First-principles data

At the r²SCAN level, Sc2PbSnO6 (R3) (+2% biaxial strain in the (0001) plane) (remark: without LO-TO splitting) shows a highest zone-center phonon of 639 cm-1.
According to rSCAN, trigonal ZrHf<sub>2</sub>SSe<sub>5</sub> (P3m1, #156) has a calculated smallest direct gap of 1.220 eV.
At the HSE level, orthorhombic Fe<sub>2</sub>MnPd (Cmmm, #65) (remark: not the ground state; doubtful; without LO-TO splitting) shows a highest zone-center phonon of 272 cm-1.
According to GGA-PBEsol, cubic CdY<sub>2</sub>Ag (Fm-3m, #225) has a formation energy of -0.35 eV/atom.
At the PET-MAD-S 1.6 (machine-learned potential) level, orthorhombic ordered In<sub>0.5</sub>Al<sub>0.5</sub>As<sub>0.5</sub>Sb<sub>0.5</sub> (P222<sub>1</sub>, #17) shows a formation energy of -0.33 eV/atom.
According to r²SCAN, orthorhombic Zn<sub>3</sub>Se<sub>2</sub>Te (Pmm2, #25) has an electron effective mass of 0.12 m_e.
According to TASK, rhombohedral HfS<sub>2</sub> (R-3m, #166) has a calculated band gap of 1.88 eV. When HfS2 (P-3m1) is measured, the band gap is 2.02 eV (300 K, transmittance and thermoreflectance).
At the HSE level, rhombohedral In<sub>2</sub>S<sub>3</sub> (R-3c, #167) ((10-10) biaxial strain, ε = +0.5%) (remark: without LO-TO splitting) shows a highest zone-center phonon of 340 cm-1. When unstrained In2S3 (tetragonal defect spinel, I41/amd) is measured, the highest zone-centre phonon is 367 cm⁻¹ (Raman scattering).
At the vdW-DF3-opt2 level, rhombohedral BaIrGa<sub>2</sub> (R-3m, #166) shows a density of states within about 0.2 eV of the Fermi level of 0.720 states/eV per atom and a mean Fermi velocity of 5.135 10⁵ m/s.
According to PBEsol+D3, γ-H<sub>4</sub>NBr (P4/nmm, #129) (-0.75% strain applied along the [100] axis) has a lowest optical phonon at the zone centre (negative if imaginary) of 80.23 cm⁻¹.
At the GGA-PBEsol level, Hg6S3SeTe2 (P3m1) shows an elastic constant C44 of 12.11 GPa, a Poisson's ratio (Hill average) of 0.370, a longitudinal speed of sound in a polycrystal of 2.961 km/s, a transverse speed of sound in a polycrystal of 1.347 km/s and an elastic Debye temperature of 147.4 K.
At the r²SCAN level, orthorhombic SrCuH<sub>3</sub> (Cmc2<sub>1</sub>, #36) shows a hole mass (harmonic mean over directions) of 0.507 m_e.
According to r²SCAN, rhombohedral SrSnO<sub>3</sub> (R-3, #148) has a density of 5.708 g/cm³, a mean distance to the nearest neighbour of 2.144 Å, a lattice constant a of 5.621 Å, a lattice constant c of 16.22 Å and a mean distance from the Sr site to its 6 nearest neighbours of 2.537 Å. Measurements on SrSnO3 (orthorhombic, Pnma) find a density of 6.56 g/cm³ (powder, X-ray density).
According to PET-MAD-S 1.6 (machine-learned potential), tetragonal TaRh<sub>2</sub>Zn (P4/mmm, #123) has a bulk modulus of 194 GPa.
At the r²SCAN level, orthorhombic ZrCu<sub>2</sub>Ni<sub>2</sub>Ga (Imm2, #44) shows a mean distance from Cu to its 6 nearest neighbours of 2.397 Å.
According to r2SCAN+D3(BJ), SrO4Br2 (Ccce) (on the lattice of SrO4Cl2) (remark: without LO-TO splitting) has a highest zone-center phonon of 766 cm-1.
According to vdW-DF3-opt1, tetragonal ZnAlBO<sub>4</sub> (I-4, #82) (external pressure of 4 GPa) has a volume of 9.9 Å³/atom.
According to r²SCAN, MgTiPdIn (F-43m) has a volume of 17.7 Å³/atom.
At the SCAN+rVV10 level, Cu2AuIn (P4/mmm) shows a formation energy of -0.10 eV/atom.
At the r2SCAN0 level, zinc-blende InP (F-43m) (+2% biaxial strain in the (110) plane) shows a calculated band gap of 2.12 eV. Experiment gives unstrained InP (sphalerite, F-43m) a band gap of 1.35 eV (at Γ).
According to HSE, monoclinic SnPbGe<sub>3</sub>Si<sub>3</sub> (Pm, #6) has a volume of 24.9 Å³/atom.
At the HSEsol level, monoclinic ZrScRh<sub>10</sub> (C2/m, #12) shows a volume of 14.1 Å³/atom.
According to r²SCAN, SnGe (R-3m) (-1% biaxial strain in the (0001) plane) has a density of states within about 0.2 eV of the Fermi level of 0.148 states/eV per atom, an energy relative to the unstrained cell of 2.102 meV/atom and a mean in-plane stress, positive in tension of -1.064 GPa.
At the r²SCAN level, FeGe2 (I4/mcm) (at 3 GPa) shows a lowest optical phonon at the zone centre (negative if imaginary) of 137.7 cm⁻¹.
According to HISS, L21 Co<sub>2</sub>MnGa has a calculated band gap of 0.00 eV. Experimentally, Co2MnGa (Fm-3m) has a band gap of 0 eV (L2_1 full Heusler, metallic, no gap).
At the r²SCAN level, rhombohedral NiAgCu<sub>3</sub> (R3m, #160) shows a lowest optical phonon at the zone centre (negative if imaginary) of 57.94 cm⁻¹.
According to GGA-PBEsol, monoclinic Rb<sub>2</sub>PdAsP (P2<sub>1</sub>/m, #11) (remark: doubtful) has a hole mass (harmonic mean over directions) of 0.601 m_e.
According to optB88-vdW, TiVMoCu (F-43m) has a density of states within about 0.2 eV of the Fermi level of 1.240 states/eV per atom and a mean Fermi velocity of 2.562 10⁵ m/s.
At the HSE level, LiZrRuAs (F-43m) shows a calculated smallest direct gap of 1.955 eV.
According to rev-vdW-DF2, tetragonal ZrNbGe<sub>2</sub>Sb<sub>2</sub> (P4mm, #99) has a formation energy of -0.42 eV/atom.
According to rVV10, monoclinic H<sub>4</sub>SnP<sub>2</sub>F<sub>2</sub> (C2/m, #12) ((001) biaxial strain, ε = -2%) has a calculated band gap of 0.90 eV.
At the r²SCAN level, hexagonal NaCdSb (P6<sub>3</sub>/mmc, #194) shows a volume of 28.4 Å³/atom.